Q: What does r2SCAN give for ScGaGeSiO7 (P1) (-1% biaxial strain in the (001) plane) (remark: without LO-TO splitting)?
A: The highest-frequency Γ mode without LO–TO splitting is 1075 1/cm.

Task: estimate the LDA result for Al2P3Sb (P3m1) (remark: without LO-TO splitting).
Answer: highest-frequency Γ mode without LO–TO splitting 457 1/cm

Task: estimate the PET-MAD-S 1.6 (machine-learned potential) result for the Ta-W compound TaW3 (Ama2) (remark: without LO-TO splitting).
Answer: highest-frequency Γ mode without LO–TO splitting 239 1/cm

Task: estimate the PBE result for zinc blende aluminium arsenide ((001) in-plane biaxial strain of -3%, no out-of-plane cell relaxation) (remark: without LO-TO splitting).
Answer: highest-frequency Γ mode without LO–TO splitting 374 1/cm
When unstrained AlAs (zinc blende, F-43m) is measured, the highest zone-centre phonon is 363 cm⁻¹ (Raman).

Q: What does PET-OMat-S (machine-learned potential) give for In2GaSb3 (Imm2) (+3.6% uniaxial strain along [100], other dimensions held) (remark: without LO-TO splitting)?
A: The highest-frequency Γ mode without LO–TO splitting is 184 1/cm.

Q: What does AM05 give for the potassium lithium telluride KLiTe2 (P63/mmc) (under an applied pressure of 6 GPa) (remark: without LO-TO splitting)?
A: The highest-frequency Γ mode without LO–TO splitting is 260 1/cm.

Task: estimate the PBEsol result for 3C-SiC (F-43m) (-3% biaxial strain in the (110) plane) (remark: without LO-TO splitting).
Answer: highest-frequency Γ mode without LO–TO splitting 851 1/cm
As measured, unstrained SiC (3C (zinc blende), F-43m) has a highest zone-centre phonon of 797.5 cm⁻¹ (292 K, FTIR reflectance).

Q: What does PET-MAD-S 1.6 (machine-learned potential) give for BrGe2H5Rb2 (P4/mmm) (remark: without LO-TO splitting)?
A: The highest-frequency Γ mode without LO–TO splitting is 948 1/cm.

Task: estimate the LDA result for L12 GaPt3 (remark: without LO-TO splitting).
Answer: highest-frequency Γ mode without LO–TO splitting 203 1/cm

Q: What does PET-OMat-S (machine-learned potential) give for the tantalum niobium carbide TaNb2C3 (Amm2) (remark: without LO-TO splitting)?
A: The highest-frequency Γ mode without LO–TO splitting is 515 1/cm.

Task: estimate the PBE result for Cd3Se2Te2Zn (P3m1) (remark: without LO-TO splitting).
Answer: highest-frequency Γ mode without LO–TO splitting 201 1/cm

Task: estimate the PBE result for cubic potassium metatantalate (-2% (001) biaxial strain) (remark: without LO-TO splitting).
Answer: highest-frequency Γ mode without LO–TO splitting 576 1/cm
As measured, unstrained KTaO3 (cubic perovskite, Pm-3m) has a highest zone-centre phonon of 838 cm⁻¹ (232 K, infrared reflectance).

Q: What does PBEsol give for columbite-type tin(IV) oxide (-1% (010) biaxial strain) (remark: without LO-TO splitting)?
A: The highest-frequency Γ mode without LO–TO splitting is 722 1/cm.
When unstrained SnO2 (rutile, P42/mnm) is measured, the highest zone-centre phonon is 782 cm⁻¹ (single crystal, B2g).

Task: estimate the PET-OMAD-S (machine-learned potential) result for Bi2GeSe2Te2 (Imm2) (remark: without LO-TO splitting).
Answer: highest-frequency Γ mode without LO–TO splitting 176 1/cm

Q: What does PET-MAD-S 1.6 (machine-learned potential) give for PbCdSe2 (R-3m) (remark: without LO-TO splitting)?
A: The highest-frequency Γ mode without LO–TO splitting is 156 1/cm.

Task: estimate the PET-OMat-S (machine-learned potential) result for Cr6GaPb (Pm-3) (remark: without LO-TO splitting).
Answer: highest-frequency Γ mode without LO–TO splitting 282 1/cm

Task: estimate the PBE+D3(BJ) result for ZrTiS2Se2 (P3m1) (-1% biaxial strain in the (0001) plane) (remark: without LO-TO splitting).
Answer: highest-frequency Γ mode without LO–TO splitting 351 1/cm

Task: estimate the MEAM (force field) result for B2 nickel monoaluminide (under an applied pressure of 1.5 GPa) (remark: without LO-TO splitting).
Answer: highest-frequency Γ mode without LO–TO splitting 312 1/cm

Task: estimate the PBEsol result for ZrPtGe (F-43m) (at 2 GPa) (remark: without LO-TO splitting).
Answer: highest-frequency Γ mode without LO–TO splitting 218 1/cm

Q: What does PBEsol give for the gallium aluminum nitride GaAl3N4 (P3m1) (uniaxial strain ε = +1.6% along [0001]) (remark: without LO-TO splitting)?
A: The highest-frequency Γ mode without LO–TO splitting is 794 1/cm.

Task: estimate the rigid-ion Morse (force field) result for ZnSnO3 (Cm) (remark: doubtful: it relaxed to a cell whose proportions differ from the given one's by over 8%; without LO-TO splitting).
Answer: highest-frequency Γ mode without LO–TO splitting 840 1/cm

Q: What does GFN1-xTB (tight binding) give for the tin germanide SnGe3 (P-3m1) (-1.6% (0001) biaxial strain) (remark: without LO-TO splitting)?
A: The highest-frequency Γ mode without LO–TO splitting is 247 1/cm.

Q: What does vdW-DF-C09 give for AlAsBN (P-6m2) (remark: without LO-TO splitting)?
A: The highest-frequency Γ mode without LO–TO splitting is 945 1/cm.

Task: estimate the PET-OMat-S (machine-learned potential) result for the titanium nickel silicide Ti3NiSi8 (Pm-3m) (remark: without LO-TO splitting).
Answer: highest-frequency Γ mode without LO–TO splitting 395 1/cm

Q: What does LDA give for rhombohedral moly disulfide (under +1.5% shear between [0001] and [11-20]) (remark: without LO-TO splitting)?
A: The highest-frequency Γ mode without LO–TO splitting is 470 1/cm.
When unstrained MoS2 (P63/mmc) is measured, the highest zone-centre phonon is 470 cm⁻¹ (300 K, infrared reflectivity).

Task: estimate the PET-MAD-S 1.6 (machine-learned potential) result for the hafnium zirconium titanium oxide HfZrTi2O8 (Cmm2) (uniaxial strain ε = +1% along [100]) (remark: without LO-TO splitting).
Answer: highest-frequency Γ mode without LO–TO splitting 787 1/cm

Task: estimate the MACE-MPA-0 (machine-learned potential) result for the niobium titanium oxide NbTi3O8 (Cmmm) (remark: without LO-TO splitting).
Answer: highest-frequency Γ mode without LO–TO splitting 647 1/cm

Q: What does PBE give for the thallium gallium aluminum antimonide TlGaAl2Sb4 (P-4m2) (remark: without LO-TO splitting)?
A: The highest-frequency Γ mode without LO–TO splitting is 307 1/cm.

Task: estimate the PET-OMat-S (machine-learned potential) result for RbGeBrI2 (Cm) (remark: without LO-TO splitting).
Answer: highest-frequency Γ mode without LO–TO splitting 181 1/cm

Q: What does MACE-MPA-0 (machine-learned potential) give for K2La2O10Si3 (I4/mmm) (remark: without LO-TO splitting)?
A: The highest-frequency Γ mode without LO–TO splitting is 991 1/cm.

Q: What does MACE-MPA-0 (machine-learned potential) give for rock-salt ZrC (Fm-3m) (remark: without LO-TO splitting)?
A: The highest-frequency Γ mode without LO–TO splitting is 359 1/cm.
In experiments on it, the zone-centre TO phonon is 13 THz, or 434 cm⁻¹ (zone-centre optical mode, TO and LO not distinguished).

Task: estimate the PBEsol result for CaGa3H3Si3Sr2 (R3) (remark: without LO-TO splitting).
Answer: highest-frequency Γ mode without LO–TO splitting 1118 1/cm